Calculated properties

trigonal TaMoSSe₃ (space group P3m1, no. 156), +1% biaxial strain in the (0001) plane | LDA | calculated band gap: 0.0 eV
orthorhombic W₅MoN₆ (space group Imm2, no. 44), +4.5% biaxial strain in the (001) plane | PET-OMAD-S (machine-learned potential) | energy relative to the unstrained structure: 75.95 meV atom⁻¹ | average in-plane normal stress (+ tensile, − compressive): 26.49 GPa
tetragonal Sr₂TaSnO₆ (space group P4/mmm, no. 123) | AM05 (remark: doubtful: it includes the strain energy of another functional's geometry) | enthalpy of formation: -2.4 eV/atom
stannite Cu₂CdSiTe₄, at 4 GPa | HSE06 | calculated smallest valence-to-conduction band gap at the same k-point: 1.445 eV
monoclinic WMo₃Se₃Te₅ (space group Pm, no. 6), +3% biaxial strain in the (001) plane, other dimensions held | PBE | density of states within about 0.4 eV of the Fermi energy: 0.356 states/eV per atom
hexagonal IrCuGa₆ (space group P6̄m2, no. 187) | LDA | calculated band gap: 0.0 eV
hexagonal Y₂F₃Cl₃ (space group P6̄m2, no. 187) | BLYP | calculated band gap: 4.1 eV
hexagonal KFeZn₃F₉ (space group P6̄c2, no. 188) | PBE+U | enthalpy of formation: -2.6 eV/atom
trigonal InAlN₂ (space group P3m1, no. 156), -1.5% uniaxial strain along [0001] | PBE0@PBE | calculated band gap: 2.8 eV; vs experimental value: Al0.5In0.5N (alloy, wurtzite, P63mc): optical gap = 2.56 eV (film, sputtered on sapphire, degenerate n-type 10^20-10^21 cm-3, Burstein-Moss shifted)
tetragonal YNbO₄, at 5 GPa | r²SCAN | V/N: 12 Å³/atom; vs experimental value: YNbO4 (C2/c) at ambient pressure: volume = 12.36 Å³/atom (diffraction)
trigonal LaSc₃O₆ (space group P3m1, no. 156), on the lattice of LaY3O6 | HSE06 | calculated band gap: 4.5 eV
triclinic Na₂LiNi₃O₆ (space group P1̄, no. 2), -1.5% biaxial strain in the (010) plane | PBEsol | calculated band gap: 0.0 eV